Simulation summary

Crystal  Symmetry  System  Theory  Remark  Result  lab value
orthorhombic CsO4I  Pnma  (001) surface, 7.2 Å film  hybrid DFT (HSE06)  -  nearest-neighbor distance averaged over all atoms 1.983 angstrom; separation of the film's two opposite outermost atomic planes 5.276 angstrom; closest atom–atom distance 1.762 angstrom  -
In3Te4  R-3m  -  optB88-vdW  -  electronic density of states near the Fermi level (within about 0.4 eV) 0.260 states/eV per atom  -
FeRh$_2$Ge  I4/mmm, No. 139  -  MACE-MPA-0 (machine-learned potential)  -  lowest optical-branch frequency at the BZ center (negative for an imaginary mode) 101.1 cm⁻¹  -
BaAg$_2$GeSeS$_3$  Cm, No. 8  -  DFT (PBEsol)  doubtful: the cell and its end members may not have kept one structure  BaAg$_2$GeS$_4$–BaAg$_2$GeSe$_4$ mixing energy (I$\bar{4}$2m endmembers as reference) 4.436 meV atom⁻¹  -
A15 triniobium tin  -  Pt$_\text{Nb}$, 1 in 24  SOGGA  -  electronic density of states near the Fermi level (within about 0.4 eV) 0.977 states/eV per atom  -
Ta$_3$Nb$_4$C$_2$N$_5$  P3m1, No. 156  Si$_\text{C}$ (site 1 of 2), 25% Si  DFT (r2SCAN)  -  electronic density of states near the Fermi level (within about 0.4 eV) 0.360 states/eV per atom  -
Hf$_6$HgBi$_2$  P$\bar{6}$2m, No. 189  -  HISS  -  V/N 22.5 Å^3/atom  -
Hf$_4$Zr$_8$Nb$_4$CN$_{15}$  Cm, No. 8  -  DFT (PBEsol)  -  electronic density of states near the Fermi level (within about 0.4 eV) 0.361 states/eV per atom  -
Ru$_3$RhPt$_2$  P3m1, No. 156  -  DFT (PBEsol)  -  lowest optical-branch frequency at the BZ center (negative for an imaginary mode) 41.82 cm⁻¹  -
SnPb$_5$S$_3$Te$_2$Se  Cm, No. 8  -  MGGAC  doubtful  harmonic mean of the directional hole effective masses 0.221 m₀  -
LuFe4Al8  I4/mmm  neutral Al vacancy (12-fold site), 26-atom cell, from the pure elements  optB88-vdW  doubtful: it includes the strain energy of another functional's geometry  formation energy 2.25 eV  -
RuPt$_4$NiSi$_4$  Pm, No. 6  -  PET-OMat-S (machine-learned potential)  -  V/N 14.5 Å^3/atom  -
In$_3$Ga$_2$PSb$_4$  R3m, No. 160  -  DFT (PBEsol)  -  elastic stiffness coefficient c$_{33}$ 94.77 GPa; elastic stiffness coefficient c$_{44}$ 21.58 GPa; ν$_H$ 0.297; hardness (Vickers, empirical estimate) 3.383 GPa; longitudinal sound velocity v$_l$ (polycrystalline) 3.766 km/s; isotropic aggregate V$_S$ 2.025 km/s  -
tetragonal dichromium boride  -  Mn$_\text{Cr}$, 1 in 16  DFT (PBEsol)  -  substitutional energy -0.14 eV  -
Mg$_2$SiO$_4$ (magnesium orthosilicate)  Cmc2$_1$, No. 36  W$_\text{Si}$, 1 in 10  r2SCAN+D3(BJ)  doubtful: the run may have ended in a false, metastable or unconverged electronic or spin state  substitutional energy 3.93 eV  -
CaY$_3$  -  (0001) slab, about 11 Å thick ({0001} on the underlying hexagonal axes), with Mg for the outermost Ca  hybrid DFT (HSE06)  -  calculated energy gap 0.00 eV  -
MnPdTe4  P2/m  -  WC  -  electronic density of states near the Fermi level (within about 0.4 eV) 0.538 states/eV per atom; spin polarization ratio near the Fermi energy -11.75 %; highest spin magnetic moment among all atomic sites 2.866 μ_B  -
VCo$_4$Ga$_3$  -  (100) slab, about 8 Å thick ({110} on the underlying cubic axes)  DFT-LDA  -  electronic density of states near the Fermi level (within about 0.2 eV) 0.682 states/eV per atom; highest spin magnetic moment among all atomic sites 0.002 μ_B  -
Cs$_2$PtH$_4$(100) surface  P4$_2$/mnm, No. 136  6.1 Å film  DFT (r2SCAN)  -  calculated smallest valence-to-conduction band gap at the same k-point 3.433 eV  -
AlB2N2P  I-4m2  -  DFT-LDA  doubtful: it includes the strain energy of another functional's geometry  E$_f$ -0.82 eV per atom  -
MnBiS2Br  C2/m  neutral S vacancy (4-fold site), 30-atom cell  DFT (r2SCAN)  not the ground state  average displacement of first-nearest-neighbor atoms away from the defect site -0.050 angstrom; maximum host-atom displacement 0.311 angstrom  -
La$_4$YSe$_5$  I4/mmm, No. 139  -  DFT (r2SCAN)  -  electronic density of states near the Fermi level (within about 0.4 eV) 0.568 states/eV per atom  -
Rh$_6$CuAl$_5$(010) surface  Cmmm, No. 65  12.6 Å film  SOGGA  doubtful: it includes the strain energy of another functional's geometry  specific surface energy 2.49 J/m²  -
Hf$_3$Ti$_3$Ni$_4$Zn$_2$  I4/mmm, No. 139  -  PET-OMat-S (machine-learned potential)  -  E$_f$ -0.31 eV per atom  -
La$_4$CoCl$_5$(010) surface  C2/m, No. 12  8.7 Å film  DFT (r2SCAN)  -  specific surface energy 0.58 J/m²  -
ZnMoF$_6$  C2/m, No. 12  nanosheet, 1 layer  rVV10  -  electron affinity χ 6.14 eV  -
AlGeP  P3m1, No. 156  Pb$_\text{Ge}$ (next to 1 Al and 3 Ge), 1 in 8  DFT (r2SCAN)  -  lattice parameter along the a axis 3.953 angstrom; c 9.712 angstrom; avg. dopant–NN distance (4 neighbors) 2.605 angstrom; relative change in volume per atom 2.697 %  -
Co$_2$Ni(100) surface  I4/mmm, No. 139  4.9 Å film  PET-OMat-S (machine-learned potential)  -  specific surface energy 2.46 J/m²  -
HfNiGe  F$\bar{4}$3m, No. 216  neutral V$_\text{Ni}$, 24-atom cell, from the pure elements  DFT (PBEsol)  -  formation energy 1.73 eV  -
GeS2  Pc  Se substituting for S (site 7 of 12), 1 in 24  hybrid DFT (HSE06)  -  calculated maximum bandgap in the neighbourhood of the Fermi energy 3.459 eV; calculated energy of the lowest unoccupied state relative to the highest occupied state 3.459 eV  undoped GeS2 (phase not stated): band gap = 3.4 eV
HfTi4N  P-1  -  DFT (r2SCAN)  -  electronic density of states near the Fermi level (within about 0.4 eV) 0.827 states/eV per atom  -
AgSe$_2$TaO$_7$  Cmcm, No. 63  -  MACE-MPA-0+D3(BJ) (machine-learned potential)  -  V/N 14.3 Å^3/atom  volume = 13.96 Å³/atom (293 K, diffraction)